Simulation summary

Q: What does HSE06 give for CaCu2GaAl (I-4m2)?
A: The V/N is 18.1 Å³ per atom.

Task: estimate the r²SCANh result for BC8 Si.
Answer: V/N 18.2 Å³ per atom
Experimentally, it has a volume of 18.26 Å³/atom (diffraction).

Task: estimate the r2SCAN result for Nb3Ru (Fm-3m).
Answer: V/N 16.6 Å³ per atom

Task: estimate the PBEsol result for Hg2Zn2Se3Te (Cm) (+1.2% biaxial strain in the (001) plane).
Answer: V/N 27.1 Å³ per atom

Task: estimate the r²SCAN+D3(BJ) result for Y2Sc2InN5 (R3m).
Answer: V/N 12.8 Å³ per atom

Q: What does PBEsol give for BeCdGe2Bi4 (I-4)?
A: The V/N is 30.8 Å³ per atom.

Task: estimate the r²SCAN+D4 result for Bi3O4Br (P4/mmm).
Answer: V/N 17.9 Å³ per atom
Experiment gives Bi3O4Br (Pnna) a volume of 19.23 Å³/atom (diffraction).

Task: estimate the optB86b-vdW result for D022 TaAl3 (I4/mmm) (+2% biaxial strain in the (001) plane).
Answer: V/N 16.3 Å³ per atom
In the lab, unstrained TaAl3 (I4/mmm) shows a volume of 15.75 Å³/atom (293 K, diffraction).